Computed values

* rhombohedral bismuth triiodide: r2SCAN+D3 ΔEf -0.52 eV atom⁻¹; vs lab value: formation enthalpy -150.6 kJ/mol (trigonal, D0_5 type, 298.15 K)
* Ti2GaN MAX phase: RPBE volume per atom 13.4 Å³/atom
* rhombohedral potassium magnesium carbonate (K2Mg(CO3)2) (R-3m): BLYP unit-cell parameter a 5.232 Å, lattice constant c 18.165 Å; vs lab value: a = 5.154, c = 17.288 Å (single crystal, synchrotron single-crystal XRD)
* cadmium chromium selenide spinel: r2SCAN+D4 unit-cell parameter a 10.764 Å; vs lab value: a = 10.721 Å (spinel)
* monoclinic potassium lead chloride (KPb2Cl5) (P21/c): r2SCANh (remark: it relaxed far from the starting structure) bulk modulus K 24 GPa
* trigonal Zn3In2S6 (zinc indium sulfide) (P3m1): hybrid DFT (HSE06) ΔEf -0.76 eV atom⁻¹
* hausmannite (manganese(II,III) oxide): DFT (r2SCAN) spin moment of manganese 3.92 μ_B; vs lab value: ordered moment 3.17 μB (hausmannite, for Mn, 29 K, octahedral B' site)
* orthorhombic CuSe3Br (Pmna): DFT (r2SCAN) elastic tensor component C33 47.4 GPa, elastic tensor component C44 13.9 GPa, elastic tensor component C66 6.0 GPa
* Ta4AlC3 MAX phase: rVV10 (remark: the same as without the splitting, since it is a metal in rVV10) highest zone-center phonon frequency with LO-TO splitting 651 1/cm
* orthorhombic Re3B (rhenium boride) (Cmcm): r2SCAN+rVV10 unit-cell parameter a 2.890 Å, lattice constant b 9.327 Å, lattice constant c 7.263 Å; vs lab value: a = 2.89, b = 9.313, c = 7.258 Å (diffraction, on the paper's own axes)
* orthorhombic CsPbI2Br (Pnma): r2SCANh unit-cell parameter a 9.036 Å, lattice constant b 11.702 Å, lattice constant c 8.683 Å
* Sr2InNbO6 (P21/c): DFT (r2SCAN) cohesive energy per atom 5.85 eV atom⁻¹
* rock-salt thorium mononitride: HSEsol unit-cell parameter a 5.116 Å; vs lab value: a = 5.159 Å (NaCl type, 298 K, melted, up to 1.2% oxygen impurity, Debye-Scherrer X-ray diffraction)
* orthorhombic intermetallic Mg2Cu (Fddd): RPBE ΔEf -0.11 eV atom⁻¹; vs lab value: formation enthalpy -29 kJ/mol (by calorimetry)
* Ba2NiWO6 (Fm-3m): HSE06, corrected for spin-orbit coupling calculated electronic band gap 4.60 eV; vs lab value: band gap 3.2 eV (powder, UV-visible diffuse reflectance)
* rock-salt rubidium fluoride: DFT-LDA volume per atom 20.4 Å³/atom; vs lab value: volume 22.43 Å³/atom (diffraction)